First-principles data

formula	space group	case	method	result	lab value
Ba3 Ce1 Se7	Imm2	-	AMSET without the carriers' screening of phonons (r²SCAN's bands fitted to HSE06's, with spin-orbit coupling)	POP share of the total hole scattering rate at 600 K (pure crystal) 96 %; thermoelectric power factor (PF) anisotropy ratio, best/worst axis, with hole doping optimized for the best axis (AMSET, T = 600 K) 2.4; p-type PF_max (AMSET, best axis, 600 K) 2.3 μW/(cm K²); p-type conductivity at p = 10¹⁹ cm⁻³ and 600 K (AMSET) 1 S/cm; μ<sub>p</sub> from AMSET at 600 K and 10¹⁹ holes/cm³ 1 cm²/Vs	-
chalcopyrite zinc germanium arsenide	-	-	HSE06 hybrid DFT	net magnetization 0.0 μB/atom	-
rhombohedral CsAu<sub>3</sub>	R-3m, #166	-	rev-vdW-DF2	enthalpy of formation -0.2 eV per atom	-
tetragonal ZrOS	P4/nmm	-	HSE06 with spin-orbit coupling where it matters, over all directions	conduction-band effective mass 0.40 m0	-
trigonal Pt<sub>2</sub>TiO<sub>6</sub> (10-11) surface	P-31m, #162	-	r²SCAN+U	γ<sub>surf</sub> 1.6 J/m2	-
hexagonal Ni<sub>3</sub>InGeSi	P-6m2, #187	-	r2SCAN meta-GGA	enthalpy of formation -0.3 eV per atom	-
monoclinic ordered GeSe<sub>0.5</sub>S<sub>0.5</sub>	P2<sub>1</sub>/m, #11	-	HSE06 with spin-orbit coupling where it matters, at 300 K	HSE06 electron DOS mass 2.28 m0	-
triclinic CdZnSi<sub>2</sub>As<sub>2</sub>P<sub>2</sub>	P1, #1	-	r2SCAN meta-GGA	enthalpy of formation -0.3 eV per atom	-
orthorhombic CuBO<sub>3</sub>	Pnma, #62	temperature: 100	HSE06 hybrid DFT	largest eigenvalue of the κ<sub>l</sub> tensor at 100 K (HSE06 + BTE) 15.87 W/(m·K); average lattice thermal conductivity without isotope scattering at 100 K from the Boltzmann transport equation using HSE06 14.41 W/(m·K); 4ph share of the total scattering rate of heat-carrying phonons at 100 K (HSE06 phonon BTE) 24.8 %; phonon mean free path at 50% cumulative lattice thermal conductivity at 100 K (BTE, HSE06) 176.3 nm; κ<sub>lat</sub> (a axis, 100 K, HSE06 BTE) 11.68 W/(m·K); lattice thermal conductivity along the b axis at 100 K from the Boltzmann transport equation with HSE06 15.87 W/(m·K)	-
rhombohedral CuBe<sub>3</sub>AlO<sub>5</sub>	R3m, #160	-	r²SCAN+U	bulk modulus B<sub>0</sub> 208 GPa	-
orthorhombic ScCoSi<sub>3</sub>	Cmmm, #65	-	r2SCAN meta-GGA	atomic volume 15 Å3/atom	-
rhombohedral Cd<sub>6</sub>TeO<sub>6</sub>F<sub>6</sub>	R-3, #148	-	r2SCAN meta-GGA	atomic volume 13 Å3/atom	-
orthorhombic GaTi<sub>3</sub>Ge<sub>3</sub>TaO<sub>16</sub> (100) surface	Cmmm, #65	-	r2SCAN meta-GGA	γ<sub>surf</sub> 1.4 J/m2	-
rock salt yttrium mononitride	-	-	TASK	computed TASK band gap indirectness (E<sub>dir</sub> − E<sub>g</sub>) 0.42 eV	-
sulvanite Cu<sub>3</sub>VS<sub>4</sub>	P-43m, #215	temperature: 300	Boltzmann equation in r²SCAN	directionally averaged lattice thermal conductivity κ<sub>L</sub> at 300 K from the r2SCAN phonon BTE 8.72 W/(m·K); 300 K lattice thermal conductivity (LTC) in the lowest-κ direction from r2SCAN Boltzmann transport calculations 8.72 W/(m·K); κ<sub>L</sub> anisotropy (max/min) at 300 K from the r²SCAN phonon BTE 1.00; mean phonon Γ/ω at 300 K (r2SCAN BTE) 1.75 %	-
rhombohedral Ni<sub>12</sub>Al<sub>7</sub>	R-3, #148	-	r2SCAN meta-GGA	atomic volume 11 Å3/atom	-
rhombohedral beryllium nitride	R3m, #160	temperature: 300, bands: hse06, carriers: electrons, doping: 19	strained cells' stresses (r²SCAN+rVV10)	longitudinal modulus M passed to AMSET 452 GPa	-
In2O3	P42cm	no spin	r2SCAN meta-GGA	atomic volume 13 Å3/atom	In2O3 (R-3c): volume 12.61 Å³/atom (diffraction)
tetragonal ordered Mg<sub>0.5</sub>Zn<sub>0.5</sub>Cl<sub>2</sub> (101) surface	I4<sub>1</sub>cd, #110	-	r2SCAN meta-GGA	γ<sub>surf</sub> 0.3 J/m2	-
half-Heusler MgCuSn	-	-	r2SCAN meta-GGA	polarization contrast in reflectance at 633 nm 0 points; CIELAB a* − b* 60	-
hexagonal disilicon tritelluride (21-30) surface	P6<sub>1</sub>22, #178	-	r2SCAN meta-GGA	γ<sub>surf</sub> 0.0 J/m2	-
monoclinic Ga<sub>4</sub>N<sub>3</sub>	C2/m, #12	carriers: holes, per-atom: 0.05	r2SCAN meta-GGA	superconducting T<sub>c</sub> at 0.05 holes/atom (r2SCAN) 4.8 K; anisotropic T<sub>c</sub> at a doping of 0.05 holes per atom (r2SCAN) 4.5 K; r2SCAN λ<sub>ep</sub> at a hole doping of 0.05 h⁺/atom 0.60; logarithmic average phonon frequency ω<sub>log</sub> at 0.05 holes per atom in r2SCAN 20.3 meV	-
Sc2HfTi6	P6/mmm	-	r2SCAN meta-GGA	Fermi velocity (RMS average) 2.76 10⁵ m/s; intraband plasma frequency for a-axis polarisation 2.28 eV; Drude plasma frequency for E ∥ b 2.28 eV; c-axis plasma frequency 3.18 eV	-
trigonal MgIr<sub>2</sub>Ga<sub>2</sub>	P-3m1, #164	-	r²SCAN+rVV10	modulus of rigidity 24 GPa; Young's modulus E 67 GPa	-